First-principles data

r2SCAN run on Na2Mn3Cl8 (sodium manganese chloride) in R-3m, rhombohedral finished: calculated least direct gap = 3.31 eV
PBE run on BCsSe3 in P21/c, monoclinic finished: volume = 31.2 Å³/atom; vs expt.: volume = 28.56 Å³/atom (diffraction)
DD-RSH-CAM with spin-orbit coupling run on Pb2MgF6 (lead magnesium fluoride) in C2/c, monoclinic finished: calculated band gap = 7.62 eV
r2SCAN run on PrYFe4 in F-43m (remark: 4f levels left out) finished: calculated band gap = 0.00 eV
r2SCAN run on InGaTe5 (indium gallium telluride) in I-4, tetragonal finished: density = 5.66 g/cm³, energy above competing phases = 5 meV/atom, cohesive energy = 2.68 eV/atom
HSE06 run on Li2Be2O3 (lithium beryllium oxide) in Pnnm, orthorhombic finished: calculated least direct gap = 7.82 eV
r2SCAN run on LaGd7Be4O16 in P1 finished: volume = 11.6 Å³/atom
PBE run on chromic chloride in R-3c, rhombohedral finished: volume = 21.1 Å³/atom; vs expt.: CrCl3 (P3212): volume = 22.60 Å³/atom (diffraction)
HSE06 run on Tl2CaSnTe4 (thallium calcium tin telluride) in I-42m, tetragonal finished: calculated band gap = 0.89 eV
r2SCAN run on KBa2OsO6 (potassium barium osmium oxide) in P21/c, monoclinic (remark: the magnetic order is undecided) finished: largest atomic moment = 0.42 μB, magnetisation = 0.07 T, size of the spin polarisation at Fermi level = 100 %, lead of parallel spins over the best other order = 2 meV per magnetic atom
r2SCAN run on Li3TlF6 (lithium thallium fluoride) in R3, rhombohedral finished: volume = 10.8 Å³/atom
r2SCAN run on alpha-sodium vanadium trioxide in C2/c, monoclinic finished: bulk modulus = 37 GPa